## hexagonal triberyllium dinitride, +1.5% biaxial strain in the (0001) plane
GGA-PBEsol results
calculated minimum direct band gap: 4.512 eV
measured: Be3N2 (Ia-3): band gap 3.8 eV (film, ellipsometry)

## 2H-tantalum(IV) sulfide, -0.5% biaxial strain in the (0001) plane
r2SCAN+D3(BJ) results
volume per atom: 19.1 Å3/atom
measured: unstrained TaS2 (P63/mmc): volume 19.18 Å³/atom (diffraction)

## V4Mo3Ru2 [P-3m1], at 4 GPa
M06-SX results
calculated E_gap: 0.00 eV

## YGe2 [I4/mmm]
RPA@r2SCAN results
energy relative to the AlB2-type phase: 105.2 meV per atom

## Cu2InBSe4 [Ama2]
r²SCAN results
volume per atom: 20.7 Å3/atom

## U2IrC2 [I4/mmm]
GGA-PBEsol results
magnetization M: 0.29 μB per atom

## Ti5Co6Ni [Immm]
GGA-PBEsol results
formation energy: -0.41 eV per atom

## LaMn2 [Fd-3m], on the lattice of LaAl2
r²SCAN results
mean nearest-neighbour distance: 3.040 Å
mean Mn-site bond distance (CN = 6): 2.875 Å

## Be4Mg2SeTe5 [Cm]
PET-OMAD-S (machine-learned potential) results
remark: without LO-TO splitting
ω_max(Γ): 492 cm-1

## A15 V3Au [Pm-3n], +1% uniaxial strain along [110]
PBEsol+DMFT results
maximum dynamically screened moment of a d shell in the paramagnetic state: 0.555 Bohr magnetons
largest instantaneous d-shell magnetic moment: 1.998 Bohr magnetons
quasi-particle mass in units of the bare band mass: 1.532

## HfTi3P2 [I4mm]
optB88-vdW results
volume per atom: 15.5 Å3/atom

## TaCo [P4/mmm]
SevenNet-l3i5 (machine-learned potential) results
remark: doubtful: it relaxed to a cell whose proportions differ from the given one's by over 8%
volume per atom: 14.3 Å3/atom